Calculated properties

- Ti2RuNiSb2 (I-42d), (110) surface, 6.3 Å film: r2SCAN surface energy 1.73 J/m2
- InAl5P2As4 (P1): MACE-MPA-0 (machine-learned potential) volume 23.3 Å³/atom
- BaIr2O6 (P-31m), neutral missing oxygen atom (VO), 27-atom cell, from the pure elements: MACE-MPA-0 (machine-learned potential) defect formation energy 2.79 eV
- cubic CsPbBr3 (Pm-3m): r2SCAN hole mass (harmonic mean over directions) 0.176 m_e; vs observed: CsPbBr3 (Pnma): hole mass = 0.24 m_e (single crystal, angle-resolved photoelectron spectroscopy)
- V4InC2Sb (P-6m2), substitutional mercury on the indium site (Hg_{In}), 1 in 4: r2SCAN substitution energy 0.33 eV
- NbIrCuAl (F-43m), (110) surface, 4.3 Å film: LDA (remark: doubtful: it includes the strain energy of another functional's geometry) surface energy 2.44 J/m2
- TiPt2Se3Te3 (P3m1), substitutional iodine on the tellurium site (ITe) (site 1 of 3), 1 in 12: r2SCAN+D3(BJ) substitution energy 0.30 eV
- Ta3TiVC5 (I4mm), (110) face, 4.4 Å film: HSE06 density of states within about 0.2 eV of the Fermi level 0.266 states/eV per atom
- Fe2CoGa (P4/mmm), substitutional tin on the gallium site (SnGa), 1 in 8: PBEsol+DMFT largest lasting moment of a d shell in the paramagnet 1.874 μB, largest instantaneous moment of a d shell 2.357 μB
- ilmenite-type calcium stannate, substitutional palladium on the calcium site (PdCa), 1 in 6: PBEsol substitution energy 7.08 eV
- Ag5Cu3 (R3m), (11-20) face, 7.0 Å film: PET-OMat-S (machine-learned potential) surface energy 0.96 J/m2
- Na2S2O7 (sodium pyrosulfate) (P-1), neutral missing oxygen atom (VO) (site 2 of 7), 44-atom cell, from the pure elements: SevenNet-l3i5 (machine-learned potential) defect formation energy 2.25 eV
- BaBi3 (Pm-3m), substitutional antimony on the bismuth site (SbBi), 1 in 24: r2SCAN substitution energy 0.07 eV
- ScHf3Te8 (C2/m), neutral scandium antisite on the hafnium site (ScHf) (site 1 of 2), 24-atom cell, from the pure elements: r2SCAN+D3(BJ) (remark: doubtful: a label or description may not fit the structure that was computed) defect formation energy -0.29 eV
- YZnAsO (R-3m), neutral O interstitial, 32-atom cell, from the pure elements: HSE06 (remark: doubtful: it includes the strain energy of another functional's geometry) defect formation energy -1.88 eV
- Si3Ge2Sn (I-4m2), (100) face, 8.0 Å film, hydrogen-capped: PBEsol computed band gap 0.70 eV